ordered Zr0.5Ti0.5S2 (P-3m1), [0001], [1-100] shear strain component = +3.6%; PBE+D3(BJ); energy relative to the unstrained cell 1.213 meV/atom; shear stress 0.512 GPa
Hf2KO6Sc (Amm2); mBJ (remark: doubtful); mean electron effective mass 2.77 electron masses
C5Si4Zr (I-4); GFN1-xTB (tight binding); elastic constant C33 262.1 GPa; elastic constant C44 104.8 GPa; Poisson's ratio (Hill average) 0.311; longitudinal speed of sound in a polycrystal 8.967 km/s; transverse speed of sound in a polycrystal 4.692 km/s; elastic Debye temperature 680.9 K
CuGaCd (Pmmm); PET-OMAD-S (machine-learned potential); lowest optical phonon at the zone centre (negative if imaginary) 52.04 cm⁻¹
Te5Tl2 (I4/m); GGA-PBE (remark: without LO-TO splitting); highest zone-center phonon frequency 143 cm⁻¹
BaEuO6Sn2 (P4/mmm); PET-OMat-S (machine-learned potential); lowest optical phonon at the zone centre (negative if imaginary) -109.3 cm⁻¹
Ag5Cl2PS4 (Amm2), +1% uniaxial strain parallel to [001]; r²SCAN; volume 21.6 Å³ per atom [experiment: unstrained Ag5Cl2PS4 (Amm2): volume = 21.53 Å³/atom (diffraction)]
ZnPbS2 (Pmmn); GLLB-SC; calculated smallest direct gap 1.556 eV